When rock-salt CrN (#225) is calculated with DFT (LDA) (remark: not the ground state; without LO-TO splitting), the ω_max(Γ) is 322 1/cm. In the lab, CrN (Fm-3m) shows a highest zone-centre phonon of 403 cm⁻¹ (film, 300 K, far-infrared ellipsometry).

We ran DFT (PBEsol) on Sn4GeS3Te2 (Cm) (+3% uniaxial strain along [010]) and found that its maximum first-shell bond length around tellurium is 3.208 angstrom and its average Poisson strain is -1.022 %.

We ran SevenNet-0 (machine-learned potential) on Cu5NiSn2 (Pmm2) (+0.8% uniaxial strain along [010]) and found that its energy difference ΔE with respect to the unstrained lattice is 0.213 meV atom⁻¹ and its axial stress under uniaxial loading (tensile positive) is 0.595 GPa.

We ran PET-OMat-S (machine-learned potential) on CoF₆K₂Mn (#123) (remark: not the ground state) and found that its lowest zone-centre optic mode frequency (negative when imaginary) is 78.75 1/cm.

When a sheet of VTe2 is calculated with DFT (PBE), the ionization energy is 4.90 eV.

When MoP₄Ta₂W (#25) (+0.5% [100] uniaxial strain) is calculated with DFT (r2SCAN), the volume per atom is 15.1 Å3/atom.

We ran DFT (r2SCAN) on In3P2As (Imm2) and found that its hole effective mass m_h* harmonically averaged over directions is 0.126 m0.

We ran PET-MAD-S 1.6 (machine-learned potential) on Cu₃N (#221) (-3.6% strain along [001], no Poisson relaxation) and found that its energy difference ΔE with respect to the unstrained lattice is 17.33 meV atom⁻¹ and its axial stress under uniaxial loading (tensile positive) is -12.20 GPa.

When Li₈O₆Zr (#148) is calculated with SCAN, the hole effective mass m_h* harmonically averaged over directions is 1.376 m0.

We ran EAM (force field) on antifluorite Mg₂Pb (-1.5% [001] uniaxial strain) (remark: without LO-TO splitting) and found that its ω_max(Γ) is 162 1/cm.

When TiNbAl6 (C2/m) (at 8 GPa) is calculated with LAK, the electronic density of states near the Fermi level (within about 0.2 eV) is 0.285 states/eV per atom.

When fluorite O₂Th (shear strain of +5.4% between the [001] and [110] directions) is calculated with PET-MAD-S 1.6 (machine-learned potential), the lowest zone-centre optic mode frequency (negative when imaginary) is 246.8 1/cm.

We ran SevenNet-l3i5+D3(BJ) (machine-learned potential) on c-In₂O₃ and found that its formation energy per atom is -1.66 eV/atom. As measured, it has a formation enthalpy of -926 kJ/mol (bixbyite).

When Na2O (Pn-3m) is calculated with DFT (PBE), the calculated E_g (direct) is 0.625 eV.

When Ge3Si2C (Cm) (+1.5% shear strain between [001] and [010]) is calculated with GFN1-xTB (tight binding) (remark: doubtful: the gap is so narrow that the bands may be crossed or inverted), the calculated E_g (direct) is 0.145 eV.

We ran DFT (PBEsol) on HfTiO4 (Pc) (-0.5% biaxial strain in the (010) plane) and found that its energy difference ΔE with respect to the unstrained lattice is 0.825 meV atom⁻¹ and its avg. in-plane stress (+ = tension) is -2.251 GPa.

When FeO₁₂Pb₄RuTa₂ (#139) is calculated with MACE-MPA-0 (machine-learned potential), the volume per atom is 13.3 Å3/atom.

When Nb₃O₈V (#65) is calculated with hybrid DFT (HSE06) (remark: not the ground state), the maximum local spin moment is 1.882 μ_B.

When Ag₂NiSn (#225) (under an applied pressure of 12 GPa) is calculated with DFT (PBEsol), the a-axis lattice constant is 6.220 angstrom, the ρ is 10.85 g/cc, the mean nearest-neighbour distance is 2.693 angstrom, the smallest first-neighbour distance of silver is 2.693 angstrom, the maximum first-shell bond length around silver is 2.693 angstrom and the volumetric change is -7.796 %.

When Hf10V3Ge (P63/mmc) is calculated with DFT (PBE), the maximum local spin moment is 0.230 μ_B.

When Cu3Au-type Cu₃Pd (optimized from Pm-3m input geometry) is calculated with DFT (r2SCAN), the electronic density of states near the Fermi level (within about 0.2 eV) is 0.344 states/eV per atom.

We ran MS2 on SSeZn₂ (#156) ((0001) in-plane biaxial strain of -3%) and found that its hole effective mass m_h* harmonically averaged over directions is 0.359 m0.

When OSn (#31) ((010) plane strained biaxially by -3%, remaining dimensions unchanged) is calculated with LAK, the conduction-band effective mass is 0.31 m0.

We ran AM05 on orthorhombic CaCl₂ (#58) ((100) in-plane biaxial strain of +2%) and found that its calculated E_gap is 5.46 eV. Measurements on unstrained CaCl2 (Pnnm) find a band gap of 10.5 eV (single crystal, XPS and quantum yield).

We ran DFT (PBEsol) on O₈Si₃Sn (#160) and found that its formation energy per atom is -2.38 eV/atom.

When AlBi₂Sc (#160) is calculated with hybrid DFT (HSE06), the calculated E_g (direct) is 0.890 eV.

We ran MACE-MPA-0 (machine-learned potential) on Co₃GePtSi₃ (#6) and found that its formation energy per atom is -0.50 eV/atom.

We ran DFT (LDA) on HfO₄Zr (#59) (-1% [100] uniaxial strain) and found that its energy difference ΔE with respect to the unstrained lattice is 0.950 meV atom⁻¹ and its axial stress under uniaxial loading (tensile positive) is -2.709 GPa.

When ClI₂K₃ (#164) ((112̄0) plane strained biaxially by +2.4%, remaining dimensions unchanged) is calculated with DFT (r2SCAN), the mean nearest-neighbour distance is 3.412 angstrom, the smallest first-neighbour distance of potassium is 3.278 angstrom and the maximum first-shell bond length around potassium is 3.576 angstrom.

We ran DFT (r2SCAN) on CaNi₂P₂ (#139) (+2.4% [001] uniaxial strain) and found that its electronic density of states near the Fermi level (within about 0.2 eV) is 0.435 states/eV per atom.

We ran optB88-vdW on Pb2ZrTaO6 (P4/mmm) (at 4 GPa) and found that its volume per atom is 13.9 Å3/atom.

We ran DFT (LDA) on PbO-type FeTe and found that its magnetic moment is 0.96 μB per atom.